Calculated properties

crystal & symmetry & case & method & remark & result & lab value \\
\hline
3C-SiC & F-43m & +0.75% shear strain between [110] and [001] & PBEsol & without LO-TO splitting & highest zone-center phonon 791 cm⁻¹ & unstrained SiC (3C (zinc blende), F-43m): highest zone-centre phonon 797.5 cm⁻¹ (292 K, FTIR reflectance) \\
Ba$_5$SrB$_2$P$_2$O$_6$ & #187 & - & r2SCAN+D3(BJ) & - & highest zone-centre vibration of the computed cell 1222 cm⁻¹; energy of mixing from Sr3BPO3 and Ba3BPO3 in the P63/mmc structure 0.847 meV/atom & - \\
ErPt5 & P6/mmm & - & PBEsol & - & spin polarisation near the Fermi level -58.56 %; largest spin moment on one atom 2.538 μB & - \\
Re2SSeTe2 & R3m, #160 & - & rVV10 & - & volume 23.0 Å³ per atom & - \\
La$_6$AsP$_3$Se$_2$ & #5 & +0.8% biaxial strain in the (100) plane & HSE06 & - & volume 28.3 Å³ per atom & - \\
OsGa & #221 & - & PBEsol & - & density of states within about 0.2 eV of the Fermi level 0.723 states/eV per atom; mean Fermi velocity 6.324 10⁵ m/s & - \\
Ca2RuIrGaSi & Pmm2 & - & PET-MAD-S 1.6 (machine-learned potential) & - & volume 20.8 Å³ per atom & - \\
MgB$_2$GeN$_4$ & #121 & at 16 GPa & TM & - & volume 8.0 Å³ per atom & - \\
AgCuZn2 & Pmm2 & - & PET-OMAD-S (machine-learned potential) & without LO-TO splitting & highest zone-center phonon 223 cm⁻¹ & - \\
PtCuAsS$_2$ & #36 & - & HSE06 & - & formation energy -0.51 eV per atom & - \\
Fr$_4$ZnAs$_2$ & #166 & on the lattice of Fr4ZnP2 & r2SCAN+D3(BJ) & - & computed band gap 0.70 eV & - \\
Bi2SiO5 & Cmc21 & -2% uniaxial strain along [100] & PBEsol & - & lowest optical phonon at the zone centre (negative if imaginary) 62.14 cm⁻¹; mean electronic relative permittivity 5.054; long-wavelength refractive index (mean over directions) 2.248 & - \\
Ag$_3$NbS$_2$TeSe & #8 & -1% biaxial strain in the (001) plane & HISS & - & computed smallest direct gap 2.752 eV & - \\
AgCuAl$_2$Se$_4$ & #82 & - & rev-vdW-DF2 & - & lowest optical phonon at the zone centre (negative if imaginary) 26.36 cm⁻¹ & - \\
In$_2$Ga$_3$N$_5$ & #44 & - & PBEsol & - & shear modulus (Hill average) 79.01 GPa; Young's modulus (Hill average) 203.8 GPa; Poisson's ratio (Hill average) 0.290; Vickers hardness (empirical estimate) 11.93 GPa; longitudinal speed of sound in a polycrystal 6.382 km/s & - \\
Pt$_2$Si (diplatinum silicide) & #139 & -1.2% biaxial strain in the (100) plane & r2SCAN & - & lattice constant c 5.893 Å; density 15.14 g/cm³; mean distance to the nearest neighbour 2.447 Å; shortest distance from Si to its first shell of neighbours 2.447 Å; longest distance from Si to its first shell of neighbours 2.479 Å; strain normal to the (100) plane 1.424 % & unstrained Pt2Si (ZrH2 type, I4/mmm): a = 3.93, c = 5.92 Å; unstrained Pt2Si (α, ZrH2 type, I4/mmm): density 15.196 g/cm³ (at 34 at.% Si, X-ray density) \\